Calculated properties

Crystal, Symmetry, Case, Method, Remark, Result, measured
titanium orthosilicate, "P6_3mc, No. 186", -, r2SCAN+rVV10, without LO-TO splitting, maximum zone-center phonon frequency (no LO-TO splitting) 1154 cm-1, -
Ag2AlGaTe4, "I-4, No. 82", -, PBE0@PBE, -, computed minimum vertical band gap 1.994 eV, -
GeSi3, "P-4m2, No. 115", "(100) biaxial strain, ε = +1.2%", PET-OMAD-S (machine-learned potential), without LO-TO splitting, maximum zone-center phonon frequency (no LO-TO splitting) 476 cm-1, "Si0.75Ge0.25 (diamond-type random alloy, Fd-3m): highest zone-centre phonon = 502 cm⁻¹ (film, 300 K, Raman scattering)"
Na6PbO5, "I4mm, No. 107", -, r2SCAN, -, computed minimum vertical band gap 1.778 eV, -
Ag3Cu3Al2, Pm, on the lattice of Ag3Cu3Sn2, WC, -, DOS within ~0.2 eV of E_F 0.328 states/eV per atom, -
Hf2Sn3O10, "Cmmm, No. 65", -, AM05, -, electron effective mass m* 0.32 m₀, -
ZrTiCr2N4, P2/m, -, LDA (VWN), -, magnetization M 0.50 Bohr magnetons per atom, -
CdInAlO4, "Imma, No. 74", "+4.5% (001) biaxial strain, out-of-plane dimension fixed", PBE, doubtful, energy relative to the unstrained structure 41.48 meV/atom, -
W4GaAlC2, "P-6m2, No. 187", +1% uniaxial strain parallel to [0001], PBE, -, mean atomic volume 13.4 Å3/atom, -
potassium tantalum oxide, "Amm2, No. 38", -, PBE, -, mean atomic volume 13.1 Å3/atom, "KTaO3 (Pm-3m): volume = 12.69 Å³/atom (298 K, diffraction)"
bct elemental tin, "I4/mmm, No. 139", -, LDA, -, "ρ 7.700 g/cm3; mean NN distance 3.228 angstrom; unit-cell edge length a 3.884 angstrom; lattice constant c 3.394 angstrom; ⟨d_NN⟩ (Sn site, 10-fold coordination) 3.262 angstrom", "a = 3.182, c = 5.831 Å (diffraction); Sn (white tin, I41/amd): density = 7.3 g/cm³ (293 K)"
inverse perovskite Sc3InN, -, "(001) biaxial strain, ε = -3%", PBE, -, DOS within ~0.2 eV of E_F 0.448 states/eV per atom; energy relative to the unstrained structure 26.21 meV/atom; mean in-plane stress (negative in compression) -8.384 GPa, -
tantalum(V) oxide, "Cmmm, No. 65", "-1.5% (010) biaxial strain, out-of-plane dimension fixed", HSE06@PBE, -, computed bandgap 4.12 eV, unstrained Ta2O5 (phase not stated): band gap = 4.2 eV (300 K)
HfW, "R-3m, No. 166", -, MS2, -, DOS within ~0.2 eV of E_F 1.318 states/eV per atom; mean magnitude of the group velocity on the Fermi surface 4.624 10⁵ m/s, -
W3MoS4Se4, "Pmm2, No. 25", "(010) biaxial strain, ε = +2%", PBE+D3(BJ), -, computed bandgap 0.50 eV, -
tetragonal lead titanium oxide, "P4mm, No. 99", +3% uniaxial strain parallel to [110], PBEsol0, -, computed bandgap 3.67 eV, -
TaNbO5, "Pm, No. 6", +2% uniaxial strain parallel to [001], PBE, -, hole conductivity effective mass (directional harmonic mean) 1.935 m₀, -
ThB6, Pm-3m, +0.8% biaxial strain in the (001) plane, MACE-MPA-0 (machine-learned potential), -, energy relative to the unstrained structure 1.818 meV/atom; mean in-plane stress (negative in compression) 3.623 GPa, -
vanadium(IV) sulfide, "Pa-3, No. 205", "(001) biaxial strain, ε = -2%", revPBE, -, DOS within ~0.4 eV of E_F 0.910 states/eV per atom; spin polarization near the Fermi level 47.88 %; largest atomic spin magnetic moment 1.558 μ_B, -
HfSiP2Br2, "Pm, No. 6", under an applied pressure of 0.5 GPa, LDA+SOC, doubtful: the gap is so narrow that the bands may be crossed or inverted, computed minimum vertical band gap 0.726 eV, -
monoclinic magnesium tungsten oxide, -, "(100) biaxial strain, ε = +0.8%", AM05, doubtful: the differences between the cells may be largely numerical noise or rounding, electron effective mass m* 2.24 m₀, -
W3MoGe2Si6, "C2/m, No. 12", "(100) biaxial strain, ε = -3%", SCAN, -, DOS within ~0.4 eV of E_F 0.125 states/eV per atom, -
lanthanum orthotantalate, "C2/c, No. 15", -, PET-OMAD-S (machine-learned potential), -, mean atomic volume 13.9 Å3/atom, LaTaO4 (Cmc21): volume = 13.70 Å³/atom (diffraction)
dinickel germanide, "P6_3/mmc, No. 194", "(0001) biaxial strain, ε = -2%", BLYP, -, mean atomic volume 12.5 Å3/atom, -
NiCu5, "C2/m, No. 12", "(001) biaxial strain, ε = -0.75%", PET-OMat-S (machine-learned potential), -, energy relative to the unstrained structure 1.252 meV/atom; mean in-plane stress (negative in compression) -2.344 GPa, -
Cd2ZnSeTe2, "P3m1, No. 156", "(10-10) biaxial strain, ε = -1.6%", PET-OMAD-S (machine-learned potential), -, energy relative to the unstrained structure 3.431 meV/atom; mean in-plane stress (negative in compression) -1.142 GPa, -
HfMoN2, "P-6m2, No. 187", -, PW91, -, DOS within ~0.2 eV of E_F 0.442 states/eV per atom; mean magnitude of the group velocity on the Fermi surface 4.507 10⁵ m/s, -
CuZnH2, "P4/mmm, No. 123", -, r2SCAN, -, mean atomic volume 8.6 Å3/atom, -
Hf2Ti3N5, I4/mmm, -, PBEsol, -, DOS within ~0.2 eV of E_F 0.400 states/eV per atom, -
half-Heusler VNiAs, -, -, SevenNet-l3i5 (machine-learned potential), without LO-TO splitting, maximum zone-center phonon frequency (no LO-TO splitting) 212 cm-1, -
SiGe, "P-3m1, No. 164", "(0001) biaxial strain, ε = +2.4%", Tersoff (force field), -, energy relative to the unstrained structure 14.69 meV/atom; mean in-plane stress (negative in compression) 4.441 GPa, -
Au4C3, R-3m, -, PBEsol, -, mean atomic volume 14.1 Å3/atom, -